Computed values

Task: estimate the DFT-HSE06 result for Al$_{2}$CuNi$_{2}$Pt (Amm2, #38) (uniaxial strain ε = +1.6% along [001]).
Answer: volume 12.6 Å³ per atom

Q: What does rVV10 give for C$_{22}$H$_{12}$S$_{2}$ (P2$_{1}$, #4) (at 4 GPa)?
A: The volume is 8.7 Å³ per atom.
In experiments on C22H12S2 (P21) at ambient pressure, the volume is 10.66 Å³/atom (293 K, diffraction).

Task: estimate the SevenNet-0 (machine-learned potential) result for MgZr3Ir2NiZn2 (Amm2) (remark: doubtful: it relaxed to a cell whose proportions differ from the given one's by over 8%).
Answer: volume 17.4 Å³ per atom

Q: What does MACE-MPA-0 (machine-learned potential) give for H$_{4}$K$_{2}$O$_{10}$S$_{2}$Sn (P$\bar{1}$, #2)?
A: The volume is 14.2 Å³ per atom.

Q: What does DFT-r2SCAN give for Ga4NP3 (P3m1) (at 3 GPa)?
A: The volume is 17.5 Å³ per atom.

Q: What does DFT-r2SCAN give for Hg4SSe2Te (C2)?
A: The volume is 30.1 Å³ per atom.

Q: What does PET-MAD-S 1.6 (machine-learned potential) give for ordered Sb$_{2}$Se$_{0.5}$Te$_{2.5}$ (Imm2, #44)?
A: The volume is 31.2 Å³ per atom.

Q: What does rVV10 give for C4H8N10O8 (P-1) (-1.5% biaxial strain in the (001) plane)?
A: The volume is 9.5 Å³ per atom.
Experimentally, unstrained C4H8N10O8 (P-1) has a volume of 9.79 Å³/atom (296 K, diffraction).

Task: estimate the r2SCAN+rVV10 result for C16H48Ge4Ga2P2 (P-1).
Answer: volume 9.8 Å³ per atom

Task: estimate the TM result for Ga$_{2}$OY$_{6}$ (Fm$\bar{3}$m, #225).
Answer: volume 23.4 Å³ per atom

Q: What does SevenNet-l3i5 (machine-learned potential) give for AuCoCu$_{4}$Sn$_{6}$ (P$\bar{3}$m1, #164) (at 10 GPa)?
A: The volume is 17.8 Å³ per atom.

Task: estimate the rev-vdW-DF2 result for Sn2CuO3 (Pmmn).
Answer: volume 14.7 Å³ per atom

Task: estimate the DFT-r2SCAN result for Al$_{2}$As$_{6}$BGaIn$_{2}$ (P1, #1) (P1 configuration, 55% heteroatomic pairs).
Answer: volume 22.8 Å³ per atom

Q: What does rev-vdW-DF2 give for MoNbSeTe$_{3}$ (P$\bar{6}$m2, #187)?
A: The volume is 24.6 Å³ per atom.

Q: What does DFT-HSE06 give for PtW$_{3}$ (Pm$\bar{3}$n, #223)?
A: The volume is 15.6 Å³ per atom.

Task: estimate the PET-MAD-S 1.6 (machine-learned potential) result for Ge$_{2}$S$_{2}$SnTe (I4/mmm, #139).
Answer: volume 24.9 Å³ per atom